Computed values

## shandite-type Ni3Pb2Se2
PBE results
ΔH_f: -0.24 eV per atom

## Hg3F7 in C2/m
r2SCAN results
ΔH_f: -1.43 eV per atom

## K2PtF6 in P-3m1
r2SCAN results
ΔH_f: -2.38 eV per atom
measured: formation enthalpy = -2055 kJ/mol (at 298 K, by solution calorimetry)

## RbMn3ScTe5 in P21
r2SCAN+rVV10 results
ΔH_f: -0.88 eV per atom